DFT results

## B1 H8 Na1 O7 (P1̄)
PBE+D3(BJ) results
lattice parameter along the a axis: 6.614 Å
b-axis length: 6.981 Å
c: 7.239 Å
density: 1.800 g/cm3
mean NN distance: 1.153 Å
experimental value: a = 6.837 Å (single crystal, single-crystal X-ray diffraction, on the paper's own axes), density 1.7 g/cm³

## Na4 O5 Te1 (P1̄), under an applied pressure of 16 GPa
PBE results
electron band mass: 0.49 m0

## Al1 O4 Ta1 (C2/m)
PBE0@PBE results
theoretical E_g (direct): 6.965 eV

## Ge1 Pd4 Pt2 Si2 (Amm2)
PBE results
lattice parameter along the a axis: 3.625 Å
b-axis length: 11.02 Å
c: 6.771 Å
density: 11.60 g/cm3
mean NN distance: 2.470 Å
minimum first-shell coordination distance d_min of Pt: 2.379 Å